Simulation summary

HSE gives CoAs2O6 (P-31m) a maximum local magnetic moment of 2.69 μ_B, a magnetisation μ0M of 0.00 T and an E(lowest non-FM order) − E(FM) of -6 meV per magnetic atom. In experiments on CoAs2O6 (P-31m), the ordered moment is 2.66 μB (for Co, low-temperature neutron powder diffraction). r²SCAN gives Zn17RhW18N36 (C2/m) (remark: the magnetic order is undecided) a maximum local magnetic moment of 0.64 μ_B, a magnetisation μ0M of 0.02 T and an E(lowest non-FM order) − E(FM) of 0.0 meV per magnetic atom. r2SCAN+rVV10 gives Sc5Ge2Se2 (Cmce) a maximum local magnetic moment of 0.33 μ_B, a magnetisation μ0M of 0.15 T, a magnitude of the spin polarization at the Fermi level of 25 % and an E(lowest non-FM order) − E(FM) of 5 meV per magnetic atom. r2SCAN+rVV10 predicts that RbNpO3 (Pm-3m) has a maximum local magnetic moment of 1.83 μ_B and a magnetisation μ0M of 0.00 T. r2SCAN+U predicts that Ni5GeO4(BO3)2 (Pnma) has a maximum local magnetic moment of 1.70 μ_B, a magnetisation μ0M of 0.00 T and an E(lowest non-FM order) − E(FM) of -18 meV per magnetic atom. r²SCAN gives Zn3Ni4Mn (P4/mmm) a maximum local magnetic moment of 3.67 μ_B, a magnetisation μ0M of 0.59 T, a magnitude of the spin polarization at the Fermi level of 12 % and an E(lowest non-FM order) − E(FM) of 45 meV per magnetic atom. r²SCAN predicts that Ta2Co21B6 (Fm-3m) has a maximum local magnetic moment of 2.11 μ_B, a magnetisation μ0M of 1.02 T, a magnitude of the spin polarization at the Fermi level of 38 % and an E(lowest non-FM order) − E(FM) of 18 meV per magnetic atom. r2SCAN+U predicts that W2NiZnO8 (P2/c) (remark: the magnetic order is undecided) has a maximum local magnetic moment of 1.71 μ_B, a magnetisation μ0M of 0.18 T and an E(lowest non-FM order) − E(FM) of 0.0 meV per magnetic atom. r²SCAN gives Mn4Sr7GeSb4O24 (P1) a maximum local magnetic moment of 3.25 μ_B, a magnetisation μ0M of 0.37 T and an E(lowest non-FM order) − E(FM) of 7 meV per magnetic atom. r²SCAN gives Tb6C3Se2 (C2/m) (remark: 4f moments left out; the magnetic order is undecided) a maximum local magnetic moment of 0.03 μ_B, a magnetisation μ0M of 0.05 T and a magnitude of the spin polarization at the Fermi level of 16 %. r2SCAN+rVV10 predicts that VAs (P63/mmc) has a maximum local magnetic moment of 1.52 μ_B, a magnetisation μ0M of 0.00 T, a magnitude of the spin polarization at the Fermi level of 0.00 % and an E(lowest non-FM order) − E(FM) of -95.5 meV per magnetic atom. r²SCAN predicts that CsCl-type RhGd has a maximum local magnetic moment of 7.08 μ_B, a magnetisation μ0M of 1.98 T, a magnitude of the spin polarization at the Fermi level of 1 % and an E(lowest non-FM order) − E(FM) of 11 meV per magnetic atom. Experimentally, RhGd (phase not stated) has a saturation moment per atom of 3.3 μB (4.2 K). r²SCAN gives Zr8Ge7TcO32 (C2) a maximum local magnetic moment of 1.56 μ_B, a magnetisation μ0M of 0.00 T and an E(lowest non-FM order) − E(FM) of -5 meV per magnetic atom. r²SCAN predicts that Mo4VGe3 (I4/mcm) (remark: the magnetic order is undecided) has a maximum local magnetic moment of 0.37 μ_B, a magnetisation μ0M of 0.00 T, a magnitude of the spin polarization at the Fermi level of 0.00 % and an E(lowest non-FM order) − E(FM) of 0.0 meV per magnetic atom. r2SCAN+rVV10 gives In24CuAs7Se48 (P1) a maximum local magnetic moment of 0.45 μ_B, a magnetisation μ0M of 0.00 T and an E(lowest non-FM order) − E(FM) of -6 meV per magnetic atom. r²SCAN gives YLa2As2 (R-3m) a maximum local magnetic moment of 0.30 μ_B, a magnetisation μ0M of 0.00 T, a magnitude of the spin polarization at the Fermi level of 0.00 % and an E(lowest non-FM order) − E(FM) of -11 meV per magnetic atom.